DFT results

Q: What does DFT (PBE) give for Al3Pt2 (P-3m1) (at a pressure of 10 GPa)?
A: The computed band gap is 0.00 eV.

Q: What does HSE06@PBE give for 3C-germanium carbide (+1% (001) biaxial strain)?
A: The computed band gap is 2.21 eV.

Task: estimate the DFT (PBE) result for Zr2CN (Fd-3m).
Answer: computed band gap 0.00 eV

Q: What does DFT-LDA give for ordered W0.5Mo0.5N (Pmm2) (-2% strain applied along the [100] axis)?
A: The computed band gap is 0.00 eV.

Task: estimate the DFT (PBE) result for Na2Te (P63/mmc).
Answer: computed band gap 0.92 eV

Q: What does SCAN give for NiRu (P3m1)?
A: The computed band gap is 0.00 eV.

Task: estimate the DFT (PBE) result for Cu2CoSiS4 (I-42m) (remark: not the ground state).
Answer: computed band gap 0.00 eV

Task: estimate the HSE06@PBE result for ordered Sn0.5Si0.5C (P63mc) (-0.8% (0001) biaxial strain).
Answer: computed band gap 1.89 eV

Q: What does HSE06@PBE give for ordered LiCl0.8Br0.2 (Immm)?
A: The computed band gap is 6.86 eV.

In the lab, Si0.5Ge0.5 (alloy, amorphous) shows an optical gap of 1.43 eV (film, hydrogenated a-Si,Ge:H, about 50 at.% Ge, magnetron sputtered, Tauc plot).
Task: estimate the GW (G₀W₀@PBE) result for wurtzite Si0.5Ge0.5 (P63mc).
Answer: computed band gap 0.91 eV

Experimentally, LiCl (Fm-3m) has a band gap of 9.5 eV (rock-salt, approximate).
Task: estimate the PBE0 result for rock-salt LiCl (Fm-3m).
Answer: computed band gap 8.71 eV

Task: estimate the HSE06@PBE result for Al2Ga2GeO8 (C2/m).
Answer: computed band gap 4.86 eV

Task: estimate the DFT (PBEsol) result for Al8TaTi3 (Imm2) (+2% (010) biaxial strain).
Answer: computed band gap 0.00 eV

Experimentally, unstrained Cd0.5Zn0.5Se (alloy, F-43m) has a band gap of 2.1 eV (experimental value quoted from Adachi's 2009 compilation).
Task: estimate the DFT (PBEsol) result for ordered Cd0.5Zn0.5Se (P3m1) (+0.5% (0001) biaxial strain).
Answer: computed band gap 0.65 eV

Task: estimate the DFT (PBEsol) result for TiPbO4 (Cmmm) (+1.2% (001) biaxial strain).
Answer: computed band gap 0.85 eV

Task: estimate the PBE+D3(BJ) result for ordered WS1.75Se0.25 (Pm) (-1.6% (001) biaxial strain).
Answer: computed band gap 0.89 eV

Task: estimate the DFT (PBE) result for ε-cobalt monosilicide (-1.5% (001) biaxial strain).
Answer: computed band gap 0.00 eV

Q: What does revPBE give for MoNbN2 (P-3m1) (+1.5% (0001) biaxial strain)?
A: The computed band gap is 0.00 eV.

Experimentally, unstrained BN (hexagonal, P63/mmc) has a band gap of 5.8 eV (direct).
Task: estimate the LDA (VWN) result for h-boron nitride (-1% (0001) biaxial strain).
Answer: computed band gap 3.44 eV

When unstrained TaSe2 (phase not stated) is measured, the band gap is 0 eV (a metal, no gap).
Task: estimate the DFT (PBE) result for 4H(b)-tantalum diselenide (under biaxial strain of -3.6% in the (0001) plane, other dimensions fixed).
Answer: computed band gap 0.00 eV

Task: estimate the r2SCAN meta-GGA result for HfTaC2 (P4/mmm) (on the lattice of TiTaC2).
Answer: computed band gap 0.00 eV

Q: What does revPBE give for InCuO (Aem2) (-3% uniaxial strain along [100])?
A: The computed band gap is 0.00 eV.

Q: What does DFT-LDA give for BiCuTe2 (P3m1)?
A: The computed band gap is 0.00 eV.

When NaBiS2 (alloy, Fm-3m) is measured, the band gap is 1.4 eV (nanostructure, optical absorption).
Task: estimate the HSE06@PBE result for NaBiS2 (sodium bismuth sulfide) (I41/amd) (under biaxial strain of +3% in the (001) plane, other dimensions fixed).
Answer: computed band gap 1.27 eV